Calculations on Li12As2BiP (space group Imm2) (-1.2% uniaxial strain along [010]) with PET-OMAD-S (machine-learned potential) yield a volume of 16 Å³/atom. With r²SCAN, we obtain for Sb2Al3PAs4 (space group Imm2, #44) a volume of 26 Å³/atom. With SevenNet-l3i5 (machine-learned potential), we obtain for Hg2Sn2AsSb3 (space group Amm2, #38) a volume of 35 Å³/atom. In the lab, BaSi2 (Pnma) at ambient pressure shows a volume of 29.03 Å³/atom (diffraction). With GGA-PBEsol, we obtain for orthorhombic BaSi2 (space group Pnma, #62) (under 6 GPa) a volume of 24 Å³/atom. Calculations on Y2W (space group I4/mmm) (at 4 GPa) with TM yield a volume of 24 Å³/atom. Calculations on Li3SbS4 (space group I4/mmm, #139) (under 1.5 GPa) with SevenNet-l3i5 (machine-learned potential) yield a volume of 17 Å³/atom. With MACE-MPA-0 (machine-learned potential), we obtain for Y6CP2S3 (space group C2/m) a volume of 21 Å³/atom. With PET-OMat-S (machine-learned potential), we obtain for Ni3Cu2Zn3 (space group Immm, #71) (ε_biax = +1.5% in the (001) plane) a volume of 12 Å³/atom. In the lab, MgNi2 (P63/mmc) shows a volume of 13.29 Å³/atom (diffraction). With MACE-MPA-0 (machine-learned potential), we obtain for MgNi2 (space group Pnma) a volume of 13 Å³/atom. With GGA-PBEsol, we obtain for AgZn5 (space group Cmmm, #65) a volume of 14 Å³/atom. Calculations on HfTi2NiSi4 (space group Pm, #6) with MACE-MPA-0 (machine-learned potential) yield a volume of 15 Å³/atom. Calculations on Ti8FeCo3In4 (space group P1, #1) (under 12 GPa) with PET-OMAD-S (machine-learned potential) yield a volume of 15 Å³/atom. With OFR2, we obtain for TaPd7 (space group Fm-3m) a volume of 15 Å³/atom. Calculations on FeBi2O6 (space group Pnnm, #58) with r²SCAN yield a volume of 14 Å³/atom. With r²SCAN, we obtain for Hf2GaC (space group R3m, #160) (under 4 GPa) a volume of 16 Å³/atom. With vdW-DF3-opt1, we obtain for GaAl4As4Sb (space group I-4m2, #119) a volume of 24 Å³/atom. With HSE, we obtain for MgGa2SnN4 (space group Pmm2, #25) (-3.6% strain applied along the [010] axis) a volume of 12 Å³/atom. With GGA-PBEsol, we obtain for ZrRuFeAl (space group F-43m, #216) a volume of 14 Å³/atom. Calculations on VFe5Al4 (space group P4/mmm, #123) with GGA-PBEsol yield a volume of 11 Å³/atom. Calculations on IrRhGa4 (space group P4/mmm, #123) with r²SCAN yield a volume of 17 Å³/atom. With r²SCAN, we obtain for GdNi4In (space group F-43m, #216) a volume of 14 Å³/atom. Calculations on BaPdSi (space group P213) with GGA-PBEsol yield a volume of 24 Å³/atom. With r²SCAN, we obtain for MgTaAu6 (space group P4/mmm, #123) (ε_biax = +1.2% in the (100) plane) a volume of 18 Å³/atom. Calculations on C10H12N2O8Se2 (space group P-1) with rVV10 yield a volume of 11 Å³/atom.